- tetragonal GaBAs2 (space group No. 115), -1.2% uniaxial strain along [110]: LDA volume 17 Å³/atom
- galena (lead sulfide) (space group No. 225), +3% biaxial strain in the (001) plane: PBEsol volume 27 Å³/atom [measured: unstrained PbS (Fm-3m): volume = 25.91 Å³/atom (150 K, diffraction)]
- cubic perovskite HgCsF3, at 2.5 GPa: PBEsol volume 18 Å³/atom [measured: HgCsF3 (Pm-3m) at ambient pressure: volume = 19.09 Å³/atom (diffraction)]
- B2 CoAl (space group Pm-3m), -0.8% biaxial strain in the (001) plane: PBE volume 11 Å³/atom
- 2H-copper scandium oxide (space group No. 194): PBEsol volume 13 Å³/atom [measured: volume = 12.79 Å³/atom (300 K, diffraction)]
- tetragonal NiSi3P4 (space group No. 121), -1% biaxial strain in the (001) plane: r²SCAN volume 17 Å³/atom [measured: unstrained NiSi3P4 (I-42m): volume = 17.22 Å³/atom (diffraction)]
- β-CuPd: PBE volume 14 Å³/atom [measured: volume = 13.34 Å³/atom (diffraction)]
- rock-salt TaC (space group Fm-3m), -1.6% biaxial strain in the (001) plane: MACE-MPA-0 (machine-learned potential) volume 11 Å³/atom [measured: unstrained TaC (Fm-3m): volume = 11.04 Å³/atom (diffraction)]
- GaB3As4 (space group P-43m): PBEsol volume 16 Å³/atom
- rock-salt BaTe (space group Fm-3m): PET-OMAD-S (machine-learned potential) volume 42 Å³/atom [measured: volume = 42.62 Å³/atom (diffraction)]
- cubic zinc sulfide, +1.6% biaxial strain in the (001) plane: LDA volume 19 Å³/atom [measured: unstrained ZnS (F-43m): volume = 19.84 Å³/atom (diffraction)]
- orthorhombic Nb-Ir compound NbIr (space group No. 51): PBEsol volume 16 Å³/atom [measured: NbIr (P4/mmm): volume = 15.67 Å³/atom (diffraction)]
- AlB2-type YB2 (space group P6/mmm), at 4 GPa: PBEsol volume 12 Å³/atom [measured: YB2 (P6/mmm) at ambient pressure: volume = 11.98 Å³/atom (diffraction)]
- TaW3 (space group Cmmm): PBEsol volume 16 Å³/atom
- C54-titanium disilicide, at 4 GPa: PBE volume 14 Å³/atom [measured: TiSi2 (Fddd) at ambient pressure: volume = 14.14 Å³/atom (diffraction)]
- rocksalt rubidium chloride (space group No. 225): PBE volume 38 Å³/atom [measured: volume = 35.60 Å³/atom (diffraction)]
- trigonal Al3AsSb2 (space group No. 156), +3% uniaxial strain along [0001]: PET-OMAD-S (machine-learned potential) volume 27 Å³/atom
- Cu (space group Fm-3m), at 4 GPa: PBEsol volume 11 Å³/atom [measured: Cu (Fm-3m) at ambient pressure: volume = 11.49 Å³/atom (180 K, diffraction)]
- trigonal Ir-Rh-Pt compound IrRhPt2 (space group No. 156): r²SCAN volume 15 Å³/atom
- cubic ZrPtGe (zirconium platinum germanide) (space group No. 216), -2% biaxial strain in the (111) plane: PBEsol volume 19 Å³/atom [measured: unstrained ZrPtGe (Pnma): volume = 16.91 Å³/atom (295 K, diffraction)]
- B2 MgTl (space group Pm-3m): LDA volume 23 Å³/atom [measured: volume = 23.88 Å³/atom (diffraction)]
- rocksalt sodium fluoride: PET-MAD-S 1.6+D3(BJ) (machine-learned potential) volume 12 Å³/atom [measured: volume = 12.49 Å³/atom (341 K, diffraction)]
- w-boron nitride, -3.6% biaxial strain in the (10-10) plane: PBEsol volume 6 Å³/atom [measured: unstrained BN (F-43m): volume = 5.91 Å³/atom (diffraction)]
- sphalerite-type cadmium telluride: PBE volume 36 Å³/atom [measured: volume = 34.01 Å³/atom (diffraction)]